{"formula": "InSbGeS4", "sg": "R3m", "xc": "r2SCAN+rVV10", "harmonic average of the effective mass of holes over crystal directions [m_0]": 0.730}
{"formula": "ε-Au3In", "case": "under uniaxial strain of -3% in the [001] direction", "xc": "PBEsol", "remark": "without LO-TO splitting", "highest optical phonon frequency at Γ [cm^-1]": 156}
{"formula": "Ga8Sb5As3", "sg": "I-4m2", "xc": "B1WC", "calculated band-gap energy [eV]": 0.46}
{"formula": "FeCo2Ga", "sg": "Fm-3m", "case": "under uniaxial strain of +1.5% in the [111] direction", "xc": "r²SCAN", "cell volume per atom [Å³/atom]": 11.5, "measured": "unstrained FeCo2Ga (Fm-3m): volume = 11.80 Å³/atom (diffraction)"}
{"formula": "RuSn2", "sg": "I4/mcm", "case": "(100)-plane biaxial strain: +0.8%", "xc": "revTPSS", "mean density of states in a window of roughly ±0.2 eV centred on E_F [states/eV per atom]": 0.630}
{"formula": "ScAgZnAl", "sg": "F-43m", "case": "(001)-plane biaxial strain: +1%", "xc": "r²SCAN", "minimum optical phonon frequency ω_min at the Γ point (imaginary modes negative) [cm^-1]": 119.5}
{"formula": "WMoRu4Ir2", "sg": "Amm2", "xc": "r²SCAN", "cell volume per atom [Å³/atom]": 14.1}
{"formula": "NiAg3", "sg": "Pm-3m", "xc": "HSE06", "cell volume per atom [Å³/atom]": 15.8}